* Rb2Ge2Si2O7 (R-3m): r2SCAN+rVV10 volume per atom 16.1 A^3/atom
* Cu3Si4P7 (Imm2): r²SCAN volume per atom 17.7 A^3/atom
* PtRbSi (P4/nmm): vdW-DF3-opt2 volume per atom 31.7 A^3/atom
* MoNbO5Cl (Pm): r2SCAN+rVV10 volume per atom 15.6 A^3/atom
* Mn3SbN (P-4m2): r²SCAN volume per atom 14.9 A^3/atom
* SnSe2 (Pmc21): HSE06+D3 volume per atom 28.8 A^3/atom; vs measured: SnSe2 (P-3m1): volume = 25.73 Å³/atom (diffraction)
* BaNaGe2 (Pnma): r2SCAN+rVV10 volume per atom 27.8 A^3/atom
* GaYGeO5 (Pbam): r²SCAN volume per atom 10.9 A^3/atom